Benchmark for Ca3Si3O8(OH)2 (P-1)

Density
- calculated, DFT (r2SCAN): 2.9 g/cm³
- lab: 2.89 g/cm³ (rosenhahnite)

Volume
- calculated, DFT (r2SCAN): 11.64 Å³/atom
- lab: 11.67 Å³/atom (diffraction)